DFT results

wurtzite MgO [P63mc, no. 186] | DFT (PBEsol) | calculated maximum bandgap in the neighbourhood of the Fermi energy: 3.214 eV | calculated E_LUMO − E_HOMO: 3.214 eV; vs experiment: MgO (Fm-3m): band gap 7.8 eV
ordered PdGe0.5Si0.5 [Pmn21, no. 31] | PET-OMAD-S (machine-learned potential) | lowest q = 0 optical phonon frequency ν_opt (minus sign if imaginary): 94.84 cm^-1